Q: What does PBEsol give for ordered CoGe0.4Si0.6 (space group C2/m, #12) (ε_biax = -0.75% in the (001) plane)?
A: The V/N is 11.0 Å³/atom.

Task: estimate the GFN1-xTB (tight binding) result for corundum-type gallium oxide (uniaxially strained by +2% along [0001]).
Answer: V/N 10.5 Å³/atom
Experiment gives unstrained Ga2O3 (C2/m) a volume of 10.44 Å³/atom (273 K, diffraction).

Task: estimate the GLLB-SC result for ordered TlCl0.5I0.5 (space group Amm2, #38) (under uniaxial strain of -4.5% in the [100] direction, other dimensions fixed).
Answer: harmonic average of the effective mass of holes over crystal directions 0.361 mₑ

Task: estimate the PBEsol result for Pb2RuSnO6 (space group C2/m).
Answer: net magnetic moment μ 0.20 μ_B/atom

Task: estimate the PET-OMat-S (machine-learned potential) result for Cu2NiSn (space group F-43m, #216).
Answer: heat of formation -0.04 eV atom⁻¹
When Cu2NiSn (alloy, Fm-3m) is measured, the formation enthalpy is -56.39 kJ/mol (298 K, tin solution drop calorimetry).

Q: What does WC give for YAlPb (space group Cmcm, #63) (remark: doubtful: it includes the strain energy of another functional's geometry)?
A: The heat of formation is -0.39 eV atom⁻¹.

Q: What does PBEsol give for Cu2Cl3 (space group R-3c, #167)?
A: The heat of formation is -0.55 eV atom⁻¹.

Q: What does MACE-MPA-0 (machine-learned potential) give for ordered Cs0.5K0.5Cl (space group R-3m, #166) (under 4 GPa)?
A: The V/N is 31.8 Å³/atom.